First-principles data

## trigonal GaAl3N3P (space group P3m1), Si(Al) (next to 1 N), substitution level 1/12
PBE results
a: 3.316 Å
cell parameter along the c axis: 10.96 Å
mean shortest interatomic distance from the doping site: 1.838 Å
per-atom volume change ΔV/V0: -0.077 %

## trigonal GaAl2As3 (11-20) surface (space group P3m1), t_film = 8.0 Å
GLLB-SC results
computed minimum vertical band gap: 2.439 eV

## α-quartz SiO2 (space group P3221), neutral Si vacancy, 27-atom cell
HSE06@PBE results
computed largest eigenvalue gap in the neighborhood of the Fermi level: 4.009 eV
computed E_LUMO − E_HOMO: 0.944 eV
total spin magnetic moment of the cell: 4 Bohr magnetons
max. atomic spin moment ms: 0.583 Bohr magnetons
experiment: undoped SiO2 (quartz, P3121): band gap 9.0 eV (approximate)

## cubic ordered LaMg0.75Zn0.25 (space group Im-3m)
r2SCAN results
E_form: -0.2 eV per atom

## triclinic RuP4
PBE results
E_form: -0.5 eV per atom

## orthorhombic AlNbO4 (010) surface (space group Pnc2), t_film = 6.9 Å
HSEsol results
ionization potential: 8.7 eV

## SnO (space group Pmn21), sheet, 4 layers
PBE+D3(BJ) results
ionization potential: 4.9 eV
experiment: SnO (P4/nmm): ionisation energy 4.65 eV (film, p-type, measured in air, photoelectron spectroscopy in air)

## monoclinic TiPdSi2 (010) surface (space group P2_1/m), t_film = 3.5 Å
PBEsol results
vacuum work function: 4.6 eV

## Hf3ZrO8 (space group Pmm2), F substituting for O (site 2 of 6), 1 in 16
PBE results
computed largest eigenvalue gap in the neighborhood of the Fermi level: 4.361 eV
computed E_LUMO − E_HOMO: 0.000 eV

## tetragonal NbO2 (110) surface (space group I4_1/a), t_film = 6.9 Å
PBE results
computed E_gap: 0.0 eV
experiment: NbO2 (distorted rutile (tetragonal), I41/a): band gap 0.76 eV (film, 300 K, spectroscopic ellipsometry and absorption spectroscopy)

## hexagonal GaTe (space group P63/mmc), sheet, 3 layers
PBE+D3(BJ) results
average distance from each atom to its closest neighbor: 2.561 Å
height difference Δz between the highest and lowest atoms: 21.75 Å
average interlayer spacing: 8.370 Å

## rhombohedral SnGe3Si4C8 (space group R3m)
PBEsol+D3 results
remark: doubtful: it includes the strain energy of another functional's geometry
mixing energy relative to SnSiC2 and GeSiC2 in the R3m structure: 16.54 meV atom⁻¹